{"formula": "BaSrY2Se6", "sg": "Cm", "xc": "r²SCAN", "volume [Å³/atom]": 32.8}
{"formula": "La3AuZn2", "sg": "P4/mmm", "xc": "GGA-PBEsol", "volume [Å³/atom]": 25.3}
{"formula": "HgBr3", "sg": "C2", "xc": "GGA-PBEsol", "volume [Å³/atom]": 35.8}
{"formula": "CeCoSi2", "sg": "Cmcm", "xc": "rVV10", "volume [Å³/atom]": 17.1}
{"formula": "Sr2MgAg", "sg": "P4mm", "xc": "PET-OMAD-S (machine-learned potential)", "volume [Å³/atom]": 32.3}
{"formula": "CuSiSO2", "sg": "Pmc21", "case": "at 2 GPa", "xc": "rVV10", "volume [Å³/atom]": 14.0}
{"formula": "Mg4Au4GaHg3", "sg": "P-43m", "xc": "GGA-PBEsol", "volume [Å³/atom]": 21.5}
{"formula": "HP-bismuth oxide", "case": "biaxial ε∥ = -1.6%, (10-10) plane", "xc": "HSE", "volume [Å³/atom]": 15.9, "experimental value": "unstrained Bi2O3 (P-421c): volume 16.88 Å³/atom (diffraction)"}
{"formula": "LaHgHfBi3", "sg": "P21/m", "xc": "r2SCAN+D3(BJ)", "volume [Å³/atom]": 28.8}
{"formula": "BaCdPt2In", "sg": "F222", "xc": "r2SCAN+D3(BJ)-ATM", "volume [Å³/atom]": 23.7}
{"formula": "ordered Hg0.5Cd0.5Te", "sg": "Cm", "xc": "Stillinger-Weber (force field)", "volume [Å³/atom]": 33.8}
{"formula": "BiAlPAs", "sg": "P-4m2", "xc": "rMS-RPBEl", "volume [Å³/atom]": 27.9}
{"formula": "ordered ScSe0.5Te0.5", "sg": "R3m", "xc": "TPSS", "volume [Å³/atom]": 23.0}
{"formula": "Pt2Te", "sg": "P63/mmc", "case": "+3% [1-100] uniaxial strain", "xc": "GGA-PBEsol", "volume [Å³/atom]": 19.3}
{"formula": "AlVO4", "sg": "Cmcm", "xc": "PET-OMAD-S (machine-learned potential)", "volume [Å³/atom]": 10.8}
{"formula": "ordered Rb2Te0.5Se0.5", "sg": "P4/mmm", "xc": "HISS+SOC", "volume [Å³/atom]": 47.4}
{"formula": "Er2BiTe", "sg": "R-3m", "xc": "GGA-PBEsol", "volume [Å³/atom]": 30.5}
{"formula": "TiCoCuAl", "sg": "Pmmm", "xc": "r²SCAN", "volume [Å³/atom]": 12.8}
{"formula": "ordered YSi0.75Ge1.25", "sg": "C2", "xc": "GGA-PBEsol", "volume [Å³/atom]": 20.2}
{"formula": "ZnPbF6", "sg": "R-3", "case": "+3% uniaxial strain along [1-100]", "xc": "HSE", "volume [Å³/atom]": 15.5, "experimental value": "unstrained ZnPbF6 (R-3): volume 13.86 Å³/atom (diffraction)"}
{"formula": "Pt4Sb", "sg": "I4/m", "xc": "PET-MAD-S 1.6 (machine-learned potential)", "volume [Å³/atom]": 16.4}
{"formula": "RbNaOsO4", "sg": "I-4", "xc": "WC", "volume [Å³/atom]": 20.9}
{"formula": "Rh3Zn2Sb", "sg": "P-3m1", "xc": "SevenNet-l3i5 (machine-learned potential)", "volume [Å³/atom]": 15.1}
{"formula": "SrMg3O4", "sg": "Cmmm", "xc": "rigid-ion Morse (force field)", "volume [Å³/atom]": 11.4}
{"formula": "Ga2AlBN4", "sg": "P-42m", "case": "biaxial ε∥ = +1.5%, (001) plane", "xc": "PBEsol+D3", "volume [Å³/atom]": 9.8}
{"formula": "ordered In0.5Ga0.25Al0.25N", "sg": "Pm", "xc": "GGA-PBEsol", "volume [Å³/atom]": 13.1}
{"formula": "AcAlTe2", "sg": "P21/m", "xc": "LDA", "volume [Å³/atom]": 29.6}
{"formula": "Na3Sr3Zn3Bi2As", "sg": "Imm2", "xc": "r2SCAN+D4", "volume [Å³/atom]": 27.7}
{"formula": "In2BiSbTe4", "sg": "P2/m", "xc": "LDA", "volume [Å³/atom]": 30.9}
{"formula": "V2CGe", "sg": "P63/mmc", "case": "at 3 GPa", "xc": "HSE", "volume [Å³/atom]": 11.3}
{"formula": "La2NiPtBi2", "sg": "P-4m2", "xc": "MACE-MPA-0 (machine-learned potential)", "volume [Å³/atom]": 26.7}
{"formula": "ordered Ba0.5Sr0.5Te", "sg": "R3m", "xc": "GGA-PBEsol", "volume [Å³/atom]": 39.0}